Calculations on orthorhombic SmCrO3 with HSEsol (remark: 4f levels left out) yield a theoretical least direct gap of 4.36 eV.

Calculations on orthorhombic LaAu (Pnma, no. 62) with revPBE yield a formation energy of -0.83 eV/atom.

With r2SCAN0, we obtain for hexagonal CaZnOS (P6_3mc, no. 186) a theoretical band gap of 5.10 eV. Measurements on it find a band gap of 3.7 eV (hexagonal).

Calculations on OsO2 (P42/mnm) with MS2 yield a volume of 10.6 Å³/atom. Measurements on it find a volume of 10.75 Å³/atom (diffraction).

With r2SCAN0, we obtain for monoclinic Zn2MoO4(TeO3) (P2_1, no. 4) a lattice constant a of 5.142 Å, a lattice constant b of 8.400 Å, a lattice constant c of 7.241 Å and a cell angle β of 99.60 degrees.

With r2SCANh, we obtain for tetragonal SrCu2O2 (I4_1/amd, no. 141) (on the r2SCAN structure) a theoretical least direct gap of 2.92 eV. In the lab, SrCu2O2 (I41/amd) shows a band gap of 3.3 eV.

With HSE06+D3, we obtain for orthorhombic LaFeO3 (Pnma) a theoretical least direct gap of 3.64 eV.

Calculations on Ba3Dy2P4S16 (Pbcn) with r2SCAN yield a volume of 25.3 Å³/atom. Measurements on Ba3Dy2P4S16 (Pbcn) find a volume of 24.72 Å³/atom (293 K, diffraction).